Simulation summary

| Crystal | Space group | System | Theory | Remark | Result | lab value |
|---|---|---|---|---|---|---|
| W<sub>2</sub>Mo<sub>2</sub>GeSi<sub>7</sub> | Pm | neutral silicon vacancy (site 7 of 7), calculated in a cell of 24 atoms | DFT-PBE | - | D(E) averaged from about 0.4 eV below to about 0.4 eV above E<sub>F</sub> 0.366 states/eV per atom | - |
| ZnO | P4<sub>2</sub>/mnm | (100) surface plane, film thickness 11.0 Å | MS2 | doubtful: it includes the strain energy of another functional's geometry | γ<sub>surf</sub> 0.7 J/m^2 | - |
| γ-TaNO | - | (100) surface plane, film thickness 12.4 Å | HSE06@PBE | - | calculated energy gap 3.7 eV | bulk TaNO (C2/m): optical gap 2.15 eV (roughly, at an unstated temperature) |
| GaAl<sub>3</sub>O<sub>6</sub> | R3 | neutral oxygen vacancy (site 1 of 2), 40-atom host supercell, chemical potentials taken from the elemental phases | DFT (LDA) | - | formation energy E<sub>f</sub> 6.1 eV | - |
| Ni2PAs | P-6m2 | (11-20) surface, 5.2 Å film | DFT-PBE | - | work function 4.7 eV | - |
| MnFeNi<sub>2</sub> | I-4m2 | (100) surface plane, film thickness 3.5 Å | DFT-PBEsol | not the ground state | work function 4.3 eV | - |
| Hf<sub>3</sub>TiN<sub>4</sub> | P-1 | vanadium replacing hafnium (site 2 of 2), +1.5% biaxial strain in the (010) plane (cubic {110}), 1 in 12 substituted | DFT-PBE | - | D(E) averaged from about 0.4 eV below to about 0.4 eV above E<sub>F</sub> 0.398 states/eV per atom; spin polarization near the Fermi level 1.39 % | - |
| Be<sub>3</sub>CdO<sub>4</sub> | Amm2 | - | DFT-PBEsol | - | V/N 9 Å^3/atom | - |
| WMoSTe<sub>3</sub> | P3m1 | neutral sulfur self-interstitial, 24-atom host supercell, chemical potentials taken from the elemental phases | MACE-MPA-0 (machine-learned potential) | doubtful: it includes the strain energy of another functional's geometry | formation energy E<sub>f</sub> 1.7 eV | - |
| zinc-blende CdS | F-43m | - | DFT (LDA) | - | V/N 24 Å^3/atom | volume 24.81 Å³/atom (diffraction) |
| In2GaAl2Sb5 | Cm | - | DFT (LDA) | - | bulk modulus B 52 GPa | - |
| Al2NP | R3m | neutral H interstitial, 28-atom cell, from the pure elements | DFT (LDA) | doubtful: it includes the strain energy of another functional's geometry | formation energy E<sub>f</sub> 0.5 eV | - |
| Ti4Co7Ge6 | Im-3m | - | DFT-PBE | - | D(E) averaged from about 0.4 eV below to about 0.4 eV above E<sub>F</sub> 0.670 states/eV per atom | - |
| Pt<sub>4</sub>Pd<sub>2</sub>Si<sub>3</sub> | Amm2 | - | DFT-PBE | - | V/N 15 Å^3/atom | - |
| RuPd<sub>2</sub>NiGe<sub>2</sub> | P-4m2 | - | DFT-PBEsol | doubtful: it includes the strain energy of another functional's geometry | formation energy per atom -0.3 eV/atom | - |
| r-BN | - | 2D slab, N = 2 layers | r2SCAN+rVV10 | doubtful | conduction band minimum below the vacuum level 0.9 eV | BN (cubic, F-43m): electron affinity -0.3 eV |
| Hf5Al2C3 | R-3m | - | PET-MAD-S 1.6 (machine-learned potential) | - | bulk modulus B 142 GPa | - |
| La3GaBr3 | Pm-3m | Cl substituting for Br, 1 in 12 | DFT-PBE | - | a 6.130 angstrom; mean dopant–neighbour distance over the 4 closest atoms 3.005 angstrom; change in average atomic volume -0.654 % | - |
| SnSi2CGe2 | P1 | N substituting for C (3-fold site), 1 in 6 | DFT-PBEsol | - | energy of substitution -1.6 eV | - |
| spinel ZnIn<sub>2</sub>O<sub>4</sub> | Fd-3m | - | DFT-r2SCAN | - | V/N 13 Å^3/atom | - |
| 3R-MoS2 | R3m | sheet, 2 layers | MACE-MPA-0+D3(BJ) (machine-learned potential) | - | cleaving energy 0.6 J/m^2 | - |
| SnGeO<sub>4</sub> | Cmmm | - | DFT-PBEsol | - | calculated energy gap 0.9 eV | - |
| GaP | P3m1 | germanium replacing phosphorus, 1 in every 18 substituted | DFT-HSE06 | - | calculated widest DOS gap near the Fermi level E<sub>F</sub> 1.468 eV; calculated electronic gap between occupied and empty levels 0.000 eV; total spin magnetic moment of the cell 1 μ_B; maximum local spin moment 0.123 μ_B | GaP (phase not stated): band gap 2.26 eV (indirect, p-type) |
| HfNbZr<sub>4</sub>Ti<sub>2</sub>Si<sub>8</sub> | Pm | - | DFT-PBE | - | D(E) averaged from about 0.4 eV below to about 0.4 eV above E<sub>F</sub> 0.379 states/eV per atom; mixing enthalpy with respect to Pm HfZr<sub>2</sub>TiSi<sub>4</sub> and Pm NbZr<sub>2</sub>TiSi<sub>4</sub> -4.115 meV/atom | - |
| K2NiF4-type Sr<sub>2</sub>MnO<sub>4</sub> | - | (001) surface plane, film thickness 6.3 Å | AM05 | not the ground state | magnetization M 0.4 μ_B/atom | - |
| Ni<sub>3</sub>In<sub>2</sub>Sb<sub>2</sub> | C2/m | (001) surface plane, film thickness 10.3 Å | DFT-r2SCAN | - | work function 4.6 eV | - |
| L12 TaCo<sub>3</sub> | - | - | WC | - | D(E) averaged from about 0.2 eV below to about 0.2 eV above E<sub>F</sub> 0.943 states/eV per atom; Fermi-surface average of v<sub>F</sub> 2.587 10⁵ m/s | - |
| ZrN | P63/mmc | (10-10) surface, 11.0 Å film | DFT-PBEsol | - | mean distance to the closest neighbouring atom 2.241 angstrom; separation of the film's two opposite outermost atomic planes 9.480 angstrom; closest atom–atom distance 2.169 angstrom | - |
| HfSnO<sub>4</sub> | Cmmm | (100) surface plane, film thickness 10.3 Å | DFT-PBE | - | conduction band minimum below the vacuum level 6.2 eV | - |
| Ga<sub>2</sub>Al<sub>2</sub>AsP<sub>3</sub> | Pm | - | DFT-PBEsol | - | V/N 21 Å^3/atom | - |
| Ga3PAsSb | P3m1 | (11-20) surface, 4.0 Å film | MACE-MPA-0 (machine-learned potential) | - | γ<sub>surf</sub> 0.4 J/m^2 | - |
| Sc<sub>4</sub>SeTe<sub>4</sub>S | - | 2D slab | DFT-PBE | - | mean distance to the closest neighbouring atom 2.717 angstrom; thickness between the outermost atoms 7.036 angstrom; a 3.827 angstrom; length of lattice vector b 14.50 angstrom; mean interatomic distance between tellurium and its 3 nearest neighbouring atoms 2.922 angstrom; mean interatomic distance between sulfur and its 3 nearest neighbouring atoms 2.520 angstrom | - |